Calculated properties

- alpha-BaZr(PO₄)₂: DFT-r2SCAN volume per atom 15 Å³ per atom
- In3 N4 Y1 (#8): DFT-r2SCAN volume per atom 16 Å³ per atom
- Pd3 Se2 (#63): DFT-r2SCAN volume per atom 17 Å³ per atom
- Ba3 Pt2 Sb3 (#189): DFT-r2SCAN volume per atom 33 Å³ per atom
- In1 La3 O6 (#36): DFT-r2SCAN volume per atom 16 Å³ per atom
- Ge12 N1 Sb6 Te24 (#1), spin-unpolarized: r2SCAN+rVV10 volume per atom 30 Å³ per atom
- CoOs (Pmma): DFT-r2SCAN volume per atom 12 Å³ per atom
- Ni1 Si2 Tb1 (#63): DFT-r2SCAN volume per atom 16 Å³ per atom [measured: volume = 16.24 Å³/atom (diffraction)]
- Be7 Mg8 Pb1 Te16 (#82): HSEsol volume per atom 28 Å³ per atom
- Na2 O7 Ti3 (#11): DFT-PBEsol volume per atom 12 Å³ per atom [measured: volume = 12.16 Å³/atom (diffraction)]
- F6 Sb1 Tl1 (#166): r2SCAN+U volume per atom 17 Å³ per atom
- Ba4 Mn3 O10 (#64): r2SCAN+U volume per atom 14 Å³ per atom